| formula | symmetry | case | theory | result | measured |
|---|---|---|---|---|---|
| Zn6S2TeSe3 | P1 | -0.75% uniaxial strain along [001] | r2SCAN | lowest optical-branch frequency at the BZ center (negative for an imaginary mode) 56.90 cm-1; average high-frequency dielectric constant 6.370; n_∞ (orientational average) 2.524 | - |
| monoclinic HfO2 | P2_1/c | under an applied pressure of 4 GPa | vdW-DF2 | mean atomic volume 12.0 Å3/atom | HfO2 (P21/c) at ambient pressure: volume 11.53 Å³/atom (diffraction) |